When LiZr3C2O2 (R-3m) is calculated with r2SCAN, the B_0 is 152 GPa.
We ran r²SCAN+rVV10 on CaHf2O6Sr(010) (Pmc21) and found that its surface energy γ is 1.6 J/m².
When Al2Cu6Ga4Ta(010) (Immm) is calculated with r2SCAN (remark: on the TaGa4 side of (010), N next to Ta, H to Ga and Ta), the DFT-r2SCAN reaction barrier for NH3 dissociation starting from the free molecule and clean surface is 0.07 eV, the r²SCAN barrier height ΔE‡ for dissociating adsorbed NH3 is 1.22 eV, the E_TS for NH3 dissociation in r2SCAN is 0.07 eV and the NH3 dissociated-state energy with the fragments next to each other (r2SCAN meta-GGA) is -0.76 eV.
We ran r2SCAN on CuK15N16O16Si16 (P1) and found that its B_0 is 100 GPa.
We ran r2SCAN on La2O6Se(310) (C2/c) (against: GaN) and found that its semilocal ionization energy is 6.86 eV and its E_vac − E_CBM (semilocal DFT) is 2.51 eV.
We ran r2SCAN on NaCl-type scandium monoarsenide and found that its volume is 21 Å³/atom. In experiments on ScAs (Fm-3m), the volume is 20.39 Å³/atom (diffraction).
When the (0001) surface of KTi8O8N4 (P-3m1) is calculated with r2SCAN, the surface energy γ is 0.2 J/m².
We ran the study of a defect (r²SCAN, against HSE06's band edges) on the point defect Zr_Nb in sulvanite copper niobium sulfide and found that its defect formation energy E_f (E_F at midgap, most favorable chemical potentials) is 0.69 eV.
We ran r²SCAN+rVV10 on CsTa4Te6 (P-1) and found that its B_0 is 29 GPa.
We ran r²SCAN+rVV10 on Ta2Si (ditantalum silicide) (I4/mcm) and found that its B_0 is 233 GPa.
When Sr4Pt (Cmce) is calculated with r²SCAN+rVV10, the volume is 45 Å³/atom.
When Cr3S16Ta9 (P-3m1) is calculated with r2SCAN (remark: the magnetic order is undecided), the net magnetic moment μ is 0.1 μ_B/atom.
We ran r²SCAN+rVV10 on Al2InSb3 (P3m1) and found that its net magnetic moment μ is 0.0 μ_B/atom.
When the (112) surface of TaNb (P42/mmc) is calculated with r2SCAN, the work function Φ is 4.1 eV.
We ran a fit to the RPA's screening (on r²SCAN's bands) on As4Cd2SiSn (I-4) and found that its range-separation parameter μ is 1.18 Å⁻¹.
When CrO16Ta6 (Pm) is calculated with r2SCAN, the volume is 12 Å³/atom.
When CN2TaTi2 (P63/mmc) is calculated with r2SCAN, the net magnetic moment μ is 0.0 μ_B/atom.
When Mg2S2TeZn (Cmc21) is calculated with r2SCAN, the shear modulus G is 21 GPa and the modulus of elasticity is 57 GPa.
We ran the study of adsorption in HSE06 (starting from r²SCAN's structures) on C2NNb4(100) (I4/mmm) and found that its E_ads(N) from HSE06 is -2.79 eV.
We ran r2SCAN on the (11-20) surface of Na2PdC2 (P-3m1) and found that its surface energy γ is 0.5 J/m².
We ran r2SCAN on Be3Ga7Ir10 (P4mm) and found that its heat of formation is -0.5 eV atom⁻¹.
When the (40-41) surface of Ti9Ta7N24 (R-3) is calculated with r2SCAN, the surface energy γ is 1.2 J/m².
We ran HSE06 on AlNaSe2 (I4/mcm) and found that its computed E_g^dir is 3.60 eV and its computed E_g (with SOC) is 3.29 eV.
We ran PBEsol on Al2BLa2Ru2 (I4/mmm) and found that its computed VBM–CBM gap is 0.0 eV.
When C6Sn4Zr9(0001) (R-3m) is calculated with r2SCAN, the ΔE_ads of undissociated H2O at the r²SCAN level is -0.18 eV.
We ran r²SCAN+D4 on AsOSSbSe (P21/c) and found that its volume is 22 Å³/atom.
When AlInO3 (C2/m) is calculated with PBEsol, the mass density is 5.34 g cm⁻³ and the decomposition energy ΔE_d (compound minus competing phases) is 60 meV/atom.
When Cu3PS4 (copper(I) tetrathiophosphate) (I-42m) is calculated with r²SCAN+rVV10, the B_0 is 93 GPa.
We ran r2SCAN on Dy2O3 (dysprosium sesquioxide) (R-3m) and found that its volume is 13 Å³/atom. In the lab, Dy2O3 (Ia-3) shows a volume of 15.01 Å³/atom (diffraction).
When B10CdNb2O2Ti4 (P-6m2) is calculated with r2SCAN, the net magnetic moment μ is 0.0 μ_B/atom.
When Cu4Te2SCl (I-42m) is calculated with r2SCAN, the net magnetic moment μ is 0.0 μ_B/atom.
When W4ZnZr (P4/nmm) is calculated with r2SCAN, the heat of formation is 0.0 eV atom⁻¹.